In the lab, ZnTe (P63mc) shows a volume of 27.59 Å³/atom (diffraction). wurtzite ZnTe was studied in r2SCAN+rVV10, where its mean atomic volume equals 28.1 Å3/atom.

Within anisotropic Eliashberg theory in PBEsol, tetragonal LaPd2SiP [I4mm] is found to have a superconducting critical temperature T_c (anisotropic Migdal–Eliashberg) of 0.2 K.

monoclinic NaLi2Al3F12 [C2/c] was studied in r2SCAN, of the electrons alone, at long wavelengths, where its birefringence magnitude equals 0.010 and its index of refraction (n) equals 1.296.

hexagonal LiBC [P6_3/mmc] was studied in r2SCAN+rVV10, where its mean atomic volume equals 7.5 Å3/atom.